DFT results

Hf₃NbC₄ in P4/mmm, no. 123; GGA-PBEsol; bulk modulus B0 266 GPa
A15 Nb₃Si, +1% uniaxial strain along [110], other dimensions held; HSE06 hybrid DFT (remark: doubtful: the cells may differ in a second way, such as a distortion that only some of them made, so their differences needn't come from the stated change); DOS within ~0.2 eV of EF 0.903 states/eV per atom; energy relative to the unstrained structure -2.576 meV/atom; σ_uniaxial (tensile > 0) 2.245 GPa
monoclinic BaBiO3 in C2/m, +2% biaxial strain in the (001) plane; r2SCAN meta-GGA; lowest zone-centre optic mode frequency (negative when imaginary) 22.56 1/cm
AlGa₂PAs₂ in I4̄m2, no. 119, +1% uniaxial strain along [100]; SG4 (remark: doubtful); orientationally averaged electronic relative permittivity εr,∞ 11.44; static refractive index n(0) averaged over directions 3.382
HgZn2S3 in P63mc; PET-OMat-S+D3(BJ) (machine-learned potential) (remark: without LO-TO splitting); maximum zone-center phonon frequency (no LO-TO splitting) 342 1/cm
BaSrCa2Ge2 in Pmn21; optB88-vdW (remark: doubtful: it includes the strain energy of another functional's geometry); formation enthalpy -0.70 eV/atom
CuHg2InTe4 in I-42m; PET-OMAD-S (machine-learned potential); formation enthalpy -0.17 eV/atom
MgZnSnO₄ in Imma, no. 74; HSE06+BSE; real part of the complex refractive index at 589 nm with excitonic effects 1.954
Sc₂TeS in R3̄m, no. 166; SevenNet-l3i5 (machine-learned potential); bulk modulus B0 77 GPa
TiTaNbAl₅ in P4/mmm, no. 123; AM05; DOS within ~0.2 eV of EF 0.352 states/eV per atom
TeO2 in C2, +1.5% biaxial strain in the (100) plane; r2SCAN meta-GGA; calculated band gap 3.47 eV; vs experiment: unstrained TeO2 (amorphous): optical gap 3.44 eV
Mo2SnC in P-6m2; GGA-PBEsol (remark: doubtful: two programs disagree under PBEsol); room-temperature resistivity 45.9 μΩ-cm
CBrN in Pmmn, no. 59, at 8 GPa; rVV10 (remark: without LO-TO splitting); maximum zone-center phonon frequency (no LO-TO splitting) 2186 1/cm; vs experiment: CBrN (Pmmn) at ambient pressure: highest zone-centre phonon 2190 cm⁻¹ (polycrystal, 78 K, Raman)
Ba₂GaTaO₆ in Fm3̄m, no. 225; HSE06 hybrid DFT; calculated direct band gap 5.524 eV
BaSrLuAsO6 in F-43m; BLYP; Debye temperature from elastic wave velocities 460.5 K
La₃Bi₆SbAs₂ in C2/m, no. 12, +1% biaxial strain in the (010) plane; r²SCAN+SOC; DOS within ~0.4 eV of EF 0.598 states/eV per atom
Ti2Ta2C3 in C2/m; GGA-PBEsol; bulk modulus B0 236 GPa
ZrTa₃Ge₂ in Fmm2, no. 42; HSE06 hybrid DFT; DOS within ~0.2 eV of EF 0.448 states/eV per atom
WMoVCrC2 in P4mm; LAK; formation enthalpy 0.04 eV/atom
ScNiCu in Imma, no. 74; r²SCAN+rVV10; volume 13.9 Å³ per atom
Y₂Ag₂Te in P6̄m2, no. 187; MN15-L; calculated band gap 0.00 eV
Sr2Fe2OS2Cl2 in I4/mmm, -2% uniaxial strain along [001]; v2-sregTM; calculated band gap 0.00 eV
aluminum tetraoxycarbide in Cmc2₁, no. 36, +1% uniaxial strain along [010]; r2SCAN meta-GGA; largest C–ligand distance in the first coordination shell 1.958 Å; average Poisson strain -0.261 %
Mn2SnS4 in Cmmm; GGA-PBEsol; volume 18.8 Å³ per atom